Crystal, Space group, Case, Functional, Mean atomic volume [Å^3/atom], experiment
ZrNbSn, I4/mmm, -, GGA-PBEsol, 20.7, -
Ge1 Ni2 Ru2 Si3 Sr2, #5, -0.75% biaxial strain parallel to (001), PET-OMat-S (machine-learned potential), 17.7, -
ZnAl2Se4, I-42m, -, r2SCAN+rVV10, 23.6, ZnAl2Se4 (I-4): volume = 23.58 Å³/atom (diffraction)
Pb2MgSnSe4, P2/m, -, MACE-MPA-0 (machine-learned potential), 27.3, -